PBEsol gives Nb2RuCo in No. 123 (remark: not the ground state) a density of states within about 0.2 eV of the Fermi level of 1.094 states/eV per atom, a mean Fermi velocity of 2.851 10⁵ m/s, a spin polarisation near the Fermi level of -7.07 %, a shear modulus (Hill average) of 47.37 GPa, a Young's modulus (Hill average) of 132.9 GPa and an elastic constant C11 of 282.4 GPa.

PBEsol gives zinc rhodium oxide in No. 227 (remark: doubtful) a static dielectric constant of 12.8.

AM05 gives TiSiO4 in P2 (-1.2% uniaxial strain along [010]) a theoretical smallest direct gap of 3.600 eV.

In the lab, Ba2YBiO6 (Fm-3m) at ambient pressure shows a volume of 15.73 Å³/atom (diffraction). LDA predicts that double perovskite Ba2YBiO6 (pressure: 2.5 GPa) has a volume of 15.0 Å³ per atom.

PBEsol predicts that Mn2CuCoGe2 in No. 187 has a net magnetic moment of 0.99 μB per atom.

MACE-MPA-0 (machine-learned potential) predicts that HfNbTi2O8 in No. 47 (-3.6% isotropic strain within the (001) plane) has an energy relative to the unstrained cell of 51.78 meV/atom and a mean in-plane stress, positive in tension of -21.48 GPa.

r2SCAN predicts that Hf2Zr3C5 in No. 166 has a formation energy of -1.11 eV per atom.

WC gives GaBP2 in No. 160 (remark: doubtful: it includes the strain energy of another functional's geometry) a formation energy of -0.16 eV per atom.

PBEsol gives manganese diboride in No. 191 (+2.25% biaxial strain parallel to (0001), zero out-of-plane strain) (remark: doubtful) an energy relative to the unstrained cell of 15.19 meV/atom.

In experiments on Ga5PAs4 (alloy, F-43m), the band gap is 1.62 eV (300 K). PBEsol gives Ga5PAs4 in No. 160 a theoretical smallest direct gap of 0.426 eV.

GFN1-xTB (tight binding) predicts that NbMoS2Se2 in No. 156 has a volume of 17.6 Å³ per atom.

PBE gives Pb2LaNbO6 in No. 225 (remark: doubtful: it includes the strain energy of another functional's geometry) a formation energy of -2.16 eV per atom.